First-principles data

Formula; Symmetry; System; experimental value; Method; Remark; Result
tetragonal Ba2 Be1 N2; I4/mmm, #139; under uniaxial strain of -0.75% in the [100] direction; -; DFT (PBEsol); -; volume 19.7 Å³ per atom
AlBP2; Pmn21; -; -; PBE0; -; calculated band gap 2.03 eV
monoclinic I4 In2 Sr1; C2/m, #12; -; -; rVV10; -; formation energy -1.30 eV per atom
rhombohedral ordered In₀.₇₅Ga₀.₂₅P₀.₂₅Sb₀.₇₅; R3m, #160; -; -; hybrid DFT (HSE06); -; volume 31.1 Å³ per atom
orthorhombic Ge1 Hf1 O4; C222₁, #20; -; -; DFT (r2SCAN); -; mean electron effective mass 0.69 electron masses
BaSrC2O6; Pm; -; -; DFT (r2SCAN); -; "density 3.941 g/cm³; mean distance to the nearest neighbour 1.553 Å; lattice constant a 4.450 Å; lattice constant b 5.180 Å; lattice constant c 6.676 Å; β of the conventional cell 109.2 °"
orthorhombic Al1 Fe1; Imma, #74; at a pressure of 2 GPa; -; DFT (PBEsol); without LO-TO splitting; highest zone-center phonon frequency 393 cm⁻¹
orthorhombic Br2 Cl1 Na3; Cmcm, #63; -; -; SevenNet-l3i5 (machine-learned potential); -; formation energy -1.69 eV per atom
Be4CdZn3Se8; P3m1; -; -; DFT (PBEsol); -; bulk modulus 68 GPa
tetragonal Fe1 Pd1 Pt1 Ta1; I-4m2, #119; -; -; DFT (LDA); -; volume 14.0 Å³ per atom
cubic ordered Ta₀.₅Nb₀.₅V₂; F-43m, #216; at the lattice parameters of ZrNbV₄; -; r2SCAN+SOC; -; calculated band gap 0.00 eV
rhombohedral Ba1 O8 Pt4; R-3m, #166; -; -; PET-OMat-S (machine-learned potential); without LO-TO splitting; highest zone-center phonon frequency 518 cm⁻¹
cubic Al3 Mn5; Im-3m, #229; -; -; DFT (PBEsol); -; formation energy -0.13 eV per atom
monoclinic Cu4 K1 Nb2 S8 Tl1; Pm, #6; (100) biaxial strain, ε = +1%; -; DFT (r2SCAN); -; volume 23.9 Å³ per atom
rhombohedral Al1 Ga1 O3; R-3, #148; -; -; DFT (r2SCAN); -; "shear modulus (Hill average) 129.2 GPa; Young's modulus (Hill average) 329.9 GPa; elastic constant C11 455.1 GPa; elastic constant C12 174.7 GPa; elastic constant C13 130.8 GPa"
tetragonal Ag1 Pt1 Ti2; P4/mmm, #123; -; -; MACE-MPA-0 (machine-learned potential); -; lowest optical phonon at the zone centre (negative if imaginary) 69.82 cm⁻¹
tetragonal ordered CaCuSb₀.₂₅As₀.₇₅; I4mm, #107; at a pressure of 20 GPa; -; DFT (PBEsol); -; density of states within about 0.4 eV of the Fermi level 0.151 states/eV per atom
tetragonal Br1 Cs2 I1 K2 O1; I4mm, #107; at the lattice parameters of Cs₂Rb₂OIBr; -; DFT (r2SCAN); -; "mean distance to the nearest neighbour 3.007 Å; mean distance from the K site to its 2 nearest neighbours 2.800 Å"
tetragonal Mg2 Sc1 Sn1; P4/mmm, #123; -; -; DFT (r2SCAN); -; "density of states within about 0.2 eV of the Fermi level 0.351 states/eV per atom; mean Fermi velocity 6.808 10⁵ m/s"
orthorhombic Al1 B1 N2; Pmc2₁, #26; at a pressure of 4 GPa; -; DFT (r2SCAN); -; volume 7.9 Å³ per atom
monoclinic Pb5 S2 Sn1 Te4; Pm, #6; (100) biaxial strain, ε = -1.2%; -; DFT (r2SCAN); -; volume 31.7 Å³ per atom
cubic Nb1 W3; Fm-3m, #225; -; -; DFT (r2SCAN); -; volume 16.3 Å³ per atom
rhombohedral ordered CdS₀.₂₅Se₀.₅Te₀.₂₅; R3m, #160; -; -; Stillinger-Weber (force field); -; volume 28.4 Å³ per atom
orthorhombic Ge1 Ta1; Fdd2, #43; -; -; DFT (r2SCAN); -; volume 17.8 Å³ per atom
cubic ordered Mg₀.₇₅Zn₀.₂₅O; P-43m, #215; -; -; HSE06+BSE; -; refractive index at 589 nm with excitons 1.892
monoclinic ordered SrZr₀.₅Ti₀.₅O₃; Pm, #6; -; -; r2SCAN+rVV10; -; volume 17.3 Å³ per atom
Al3B2P5; Imm2; -; -; DFT (r2SCAN); -; "lowest optical phonon at the zone centre (negative if imaginary) 121.9 cm⁻¹; mean lattice thermal conductivity at 300 K 44.88 W/(m K); mean lattice thermal conductivity at 300 K with a single isotope of each element 45.29 W/(m K)"
orthorhombic Hf1 Nb1 Ta1; Imma, #74; -; -; DFT (r2SCAN); -; volume 19.8 Å³ per atom
cubic InN; -; -; InN (F-43m): highest zone-centre phonon = 457 cm⁻¹ (film, Raman scattering); PBEsol+D3(BJ); without LO-TO splitting; highest zone-center phonon frequency 470 cm⁻¹
Ti6AlSb2; P-62m; on the lattice of Ti6SnSb2; -; vdW-DF-C09; -; calculated band gap 0.00 eV
hexagonal Ag3 Mg3 Zn2; P-62m, #189; -; -; SevenNet-0 (machine-learned potential); -; volume 18.4 Å³ per atom
monoclinic S1 Se1 Sr6 Te4; C2/m, #12; -; -; DFT (r2SCAN); -; volume 34.7 Å³ per atom